Simulation summary

compound, symmetry, case, theory, remark, result, observed
KYbBr3, Pm-3m, +1.5% biaxial strain in the (111) plane, MACE-MPA-0 (machine-learned potential), -, strain energy 1.670 meV per atom; average in-plane stress (tensile positive) 0.479 GPa, -
Sc5Ge3, P63/mcm, "+3% biaxial strain in the (0001) plane, other dimensions held", HSE, -, computed E_g 0.00 eV, -
MnNi6In, #123, -, r²SCAN, -, computed E_g 0.00 eV, -
MnCoGa, #107, -, PBEsol+SOC, -, magnetization M 1.40 Bohr magnetons per atom, -
HfFe2Pd9, #123, -, r²SCAN, doubtful: it includes the strain energy of another functional's geometry, heat of formation -0.39 eV atom⁻¹, -
Hf2BAs, #63, -, r2SCAN+SOC, -, heat of formation -0.83 eV atom⁻¹, -
ordered Ta0.5Nb1.5RuSi2, #8, -, GGA-PBEsol, -, computed E_g 0.00 eV, -
CaMn2P2, I4/mmm, -0.5% biaxial strain in the (001) plane, HSE, -, DOS near E_F (about ±0.2 eV) 0.181 states/eV per atom; near-E_F spin polarization -4.78 %; maximum site-projected spin moment 1.959 μ_B, "unstrained CaMn2P2 (P-3m1): ordered moment 4.2 μB (single crystal, for Mn, 6 K, single-crystal neutron diffraction)"
η-AuSn4, #68, +3.6% [001]/[100] shear strain, r²SCAN, -, DOS near E_F (about ±0.2 eV) 0.410 states/eV per atom; strain energy 3.038 meV per atom; tangential stress 1.036 GPa, -
wolframite-type indium vanadate, -, -, HSE, -, computed E_g 3.03 eV, -
FeCo4Pt6Cu, #25, -, EAM (force field), -, isotropic shear modulus μ (Hill approximation) 62.41 GPa; Hill Young's modulus E_H 171.4 GPa; Poisson's ratio (Voigt–Reuss–Hill average) 0.373; longitudinal wave velocity of the polycrystalline aggregate 4.331 km s⁻¹; transverse wave speed c_T in a polycrystalline solid 1.949 km s⁻¹; elastic Debye temperature θ_D 279.4 K, -
ordered In0.25Al0.75As0.25Sb0.75, #25, -, r²SCAN, -, volume per atom 29.0 Å³ per atom, -
WSBr4, P-1, on the lattice of WSCl4, rev-vdW-DF2, -, hole conductivity effective mass (directional harmonic mean) 1.138 m_0; median photon energy hν for optical transitions 2.774 eV, -
cubic PbZrO3, Pm-3m, -, RPA@r2SCAN, -, heat of formation -2.64 eV atom⁻¹, -
LaCuF6, #166, in the AcCuF6 lattice, HSE, -, nearest-neighbor distance averaged over all atoms 1.990 Å; avg. NN distance at the La site (12 neighbors) 2.675 Å, -
TiPt2Al, #123, -, WC, -, DOS near E_F (about ±0.2 eV) 0.714 states/eV per atom; Fermi velocity averaged over the Fermi surface 3.539 10⁵ m/s, -